Within r2SCAN, the (010) face of cadmium sulfide (CdS) (space group Pmmn) (6.4 Å thick) is found to have a surface energy of 0.3 J/m2.

Within PBEsol, a neutral zirconium monovacancy (next to 4 Hf and 8 Zr) in HfZr$_6$In (space group P4/mmm) (pure-element reservoirs, 32-atom supercell) is found to have a defect formation energy of 2.6 eV.

Hf$_4$CoAg (space group P4/mmm) was studied in MACE-MPA-0 (machine-learned potential), where its bulk modulus equals 115 GPa.

RuBiO$_4$ (space group P2$_1$/c) was studied in BEEF-vdW (remark: doubtful: it includes the strain energy of another functional's geometry), where its energy of formation equals -1.1 eV/atom.

Nb$_3$V$_5$ (100) (space group Cmmm) (7.8 Å thick) was studied in PBEsol, where its density of states within about 0.2 eV of the Fermi level equals 1.124 states/eV per atom.

Experimentally, undoped CdTiO3 (Pnma) has a band gap of 2.8 eV (powder, diffuse reflectance). V substituting for Ti in CdTiO3 (space group Pmc21) (1 in 8) was studied in PBEsol0 (remark: doubtful), where its calculated widest gap near the Fermi level equals 3.410 eV.

Within SCAN, substitutional oxygen on the boron site in AlB2-type yttrium diboride (1 out of 16) is found to have a density of states within about 0.4 eV of the Fermi level of 0.259 states/eV per atom.

A sheet of 2H-VSe2 (space group P63/mmc) (2 layers) was studied in HSE03, where its net moment equals 0.3 μB/atom.

Within HISS, ordered Ga$_{0.5}$Al$_{0.5}$As$_{0.5}$Sb$_{0.5}$ (100) (space group Pmm2) (6.3 Å thick) (remark: doubtful: it includes the strain energy of another functional's geometry) is found to have a surface energy of 0.8 J/m2.

SrPdTe (space group I4$_1$md) was studied in PBEsol, where its lowest optical phonon at the zone centre (negative if imaginary) equals 45.55 cm⁻¹.

Within HSE06, a (110) film of ScRu2Bi (about 9 Å thick, with Cu for the outermost Ru) is found to have a work function of 4.0 eV.

Within mBEEF, YZr$_3$ (0001) (space group P6$_3$/mmc) (10.4 Å thick) is found to have a density of states within about 0.2 eV of the Fermi level of 1.218 states/eV per atom.

Substitutional nickel on the copper site (site 3 of 3) in Mg$_3$IrCu$_2$ (space group P$\bar{3}$m1) (1 out of 12) was studied in PBEsol, where its substitution energy equals 0.0 eV.

Within r2SCAN, Sc$_4$Ir$_3$Ag (11$\bar{2}$0) (space group R$\bar{3}$m) (11.4 Å thick) is found to have a mean distance to the nearest neighbour of 2.718 Å, a distance between the film's outermost nuclei of 9.413 Å and a shortest distance between two atoms of 2.571 Å.

SrPd$_2$In (10$\bar{1}$0) (space group P6$_3$/mmc) (4.0 Å thick) was studied in HISS (remark: doubtful), where its density of states within about 0.2 eV of the Fermi level equals 0.456 states/eV per atom.

A neutral platinum-on-ruthenium antisite defect (next to 5 Pt and 7 Ru) in Ru$_5$Pt$_3$ (space group Cmm2) (32-atom host supercell) was studied in HSE06, where its density of states within about 0.4 eV of the Fermi level equals 0.923 states/eV per atom.

The neutral boron interstitial in HfV$_2$P (space group Cmcm) (24-atom host supercell) was studied in PBEsol, where its density of states within about 0.4 eV of the Fermi level equals 0.561 states/eV per atom.

Within HISS, the (001) surface of Zr3Au2Zn4 (space group C2/m) (14.0 Å film) (remark: doubtful: it includes the strain energy of another functional's geometry) is found to have a surface energy of 1.5 J/m2.

A slab cut parallel to the (101) plane of MoCr$_8$ (parent-cubic {310} orientation, thickness of about 8 Å, with replacement of the outermost chromium by vanadium) was studied in PBEsol, where its mean distance to the nearest neighbour equals 2.345 Å, its height between the outermost atoms equals 7.065 Å and its distance from a replaced site to the nearest atom of the rest of the film equals 2.241 Å.

Nb$_2$Mo$_3$ (11$\bar{2}$0) (space group R$\bar{3}$m) (9.0 Å thick) was studied in rMS-RPBEl, where its work function equals 4.3 eV.

Within N12, ordered HfTa$_{0.5}$Nb$_{0.5}$Ge (001) (space group Immm) (7.3 Å thick) is found to have a density of states within about 0.2 eV of the Fermi level of 0.623 states/eV per atom.

Within DD-r²SCANH, substitutional antimony on the sulfur site in KNa$_2$PO$_3$S (space group Cm) (1 out of 4) (remark: doubtful) is found to have a calculated widest gap near the Fermi level of 2.997 eV.

Substitutional lutetium on the erbium site in ErNiC$_2$ (space group Amm2) (with 25% lutetium) was studied in HSE06 (remark: doubtful: the cells may differ in a second way, such as a distortion that only some of them made, so their differences needn't come from the stated change), where its density of states within about 0.4 eV of the Fermi level equals 0.135 states/eV per atom and its spin polarisation near the Fermi level equals 2.35 %.

Within PBEsol, the (11-20) surface of NbPtCu (space group P-6m2) (8.6 Å film) is found to have a calculated band gap of 0.0 eV.

Within HSE06, PbAl$_2$ZrO$_6$ (space group P$\bar{3}$m1) is found to have a volume of 12 Å³/atom.

Within LDA, a slab cut parallel to the (100) plane of BiAlO$_3$ (approximately 8 Å thick, indexed in the ordered unit cell, with La on the outermost Bi sites) is found to have an electron affinity of 3.2 eV.

Within r2SCAN, substitutional iron on the ruthenium site in Sc$_4$RuPd$_3$ (space group P4/mmm) (1 out of 4) is found to have a substitution energy of 1.7 eV.

Within PBEsol, a (001) film of PtPd3Ag2 (about 8 Å thick (on the ordered crystal's own axes), with Cd for the outermost Ag) is found to have a density of states within about 0.2 eV of the Fermi level of 0.907 states/eV per atom.

A neutral tantalum monovacancy in K$_3$ScTa$_2$O$_9$ (space group P$\bar{3}$m1) (pure-element reservoirs, 30-atom supercell) was studied in optB88-vdW (remark: doubtful: it includes the strain energy of another functional's geometry), where its defect formation energy equals 18.5 eV.

Within rev-vdW-DF2, the (100) surface of Mg2Ru2Sn (space group P4/mbm) (6.6 Å film) (remark: doubtful: it includes the strain energy of another functional's geometry) is found to have a surface energy of 1.5 J/m2.

Mg$_2$Hg$_4$S$_2$TeSe$_3$ (space group P1) was studied in optPBE-vdW (remark: doubtful: it includes the strain energy of another functional's geometry), where its energy of formation equals -0.5 eV/atom.

A neutral iodine monovacancy in Cs$_3$Au$_2$I (space group P4/mmm) (pure-element reservoirs, 24-atom supercell) was studied in r2SCAN, where its defect formation energy equals 3.6 eV.